Calculated properties

formula, symmetry, case, measured, functional, remark, calculated bandgap [eV]
Au3 Ba2 P3, "Immm, #71", -, -, r2SCAN meta-GGA, -, 0.00
orthorhombic stannous selenide, "Pnma, #62", "+1.5% strain along the [001] axis, no transverse cell relaxation", "unstrained SnSe (Pnma): band gap = 0.88 eV (polycrystal, 95% dense, UV-Vis-NIR reflectance)", HSE06 hybrid DFT, -, 1.15
Mn6C2O, Cmmm, -, -, HSE06 hybrid DFT, -, 0.00
Hf2Ti2SSe7, P3m1, -, -, HSE06 hybrid DFT, doubtful, 0.42
lanthanum disilicide (LaSi₂), "I4₁/amd, #141", in the CmSi2 lattice, "unstrained LaSi2 (tetragonal, I41/amd): band gap = 0 eV (a metal, no gap)", HISS, -, 0.00
Ge4Sn2STe5, P3m1, -, -, DFT (PBEsol), -, 0.26
Hf1 Pt1 S3 Te1, "P3m1, #156", "ε_[0001] = +4.5%, uniaxial", -, LDA+SOC, doubtful: the gap is so narrow that the bands may be crossed or inverted, 0.12
triuranium silicide (U₃Si), "I4/mmm, #139", -, "U3Si (I4/mcm): band gap = 0 eV (metallic, no gap)", r2SCAN+SOC, -, 0.00
SiO2, I41/amd, started as anatase, "SiO2 (amorphous, fused silica): band gap = 8.9 eV", DFT (PBEsol), -, 6.07
Br12 Os1 S2, "C2/m, #12", 1 GPa, -, HSE06 hybrid DFT, -, 1.20
Ge1 Hf1 Ru1, "Ima2, #46", -, -, HSE06 hybrid DFT, -, 0.00
C2 Co6 Ga1 Mg1, "Fm3̄m, #225", spin polarisation off, -, DFT (PBEsol), -, 0.00
C7 Ge1 Sn8, "P4̄, #81", -, -, HSE06 hybrid DFT, -, 0.00
Al1 Bi2 O6 Ru1, "R3̄, #148", -, -, HSE06 hybrid DFT, -, 0.00
Au1 Mg1 Sb1, "P6₃/mmc, #194", -, -, v2-sregTM, -, 0.00
Nb3Mo2Ru, Cmmm, "+1.5% biaxial strain in the (001) plane, other dimensions held", -, DFT (PBEsol), -, 0.00
Nb1 W8, "I4/mmm, #139", -, -, DFT (PBEsol), -, 0.00
Mo1 Nb1 Pt2 Si6 W1, "P1, #1", "ordering with P1 symmetry, 0% of pairs unlike", -, DFT (PBEsol), -, 0.00
ordered In₀.₂₅Al₀.₇₅N, "Pm, #6", "biaxial ε_∥ = +2%, (001) plane", -, DFT (PBEsol), -, 2.00
InGaCdO4, R3m, on the lattice of InGaZnO4, -, rVV10, -, 1.13
Na9NTe3, Pm-3m, -, -, HSE06 hybrid DFT, -, 1.56
Mg4S2SeTe, P3m1, +2% biaxial strain in the (0001) plane, -, DFT (PBEsol), -, 1.51
C12H12S4, P21/c, at 4 GPa, -, DD-RSH-CAM, -, 2.62
Ge1 Mn3, "Pm3̄n, #223", in the unit cell of Mo₃Ge, "unstrained Ge1 Mn3 (phase not stated): band gap = 0 eV (a metal, no gap)", HSE06 hybrid DFT, -, 0.00